DFT results

hexagonal CuBe$_3$AlO$_5$ in P6$_3$mc
functional: r2SCAN+U
volume: 8 Å³ per atom

monoclinic Pt$_2$Br$_3$F$_5$ in P2/c
functional: rev-vdW-DF2
net magnetic moment: 0.0 μB per atom

rhombohedral Li$_2$Ca$_2$MgSn$_2$Te$_6$ in R3m
functional: DD-RSH-CAM with spin-orbit coupling
theoretical excess of the least direct gap over the band gap by DD-RSH-CAM: 0.00 eV

tetragonal Nb$_4$CS$_4$ in I4/mcm, without spin polarization
functional: r2SCAN meta-GGA
formation energy: -0.8 eV per atom

cubic SrAl$_2$ThO$_6$ in Fm$\bar{3}$m
functional: r2SCAN meta-GGA
formation energy: -3.5 eV per atom

rhombohedral La$_2$NiSiO$_6$ in R$\bar{3}$
functional: r2SCAN meta-GGA
largest atomic moment: 1.66 μB
magnetisation: 0.00 T
lead of parallel spins over the best other order: -8 meV per magnetic atom

monoclinic Ni$_7$CuGe$_2$Si$_2$ in Pm, (100) facet
functional: r2SCAN meta-GGA
remark: on the Cu side of (100), next to Cu, Ni and Si
energy of H2's fragments side by side in r2SCAN: -0.58 eV

orthorhombic CaScBO$_4$ in Pnma
functional: PBEsol ΔSCF, scaled to measurement
estimated energy of Ce³⁺'s lowest 4f-5d absorption: 3.48 eV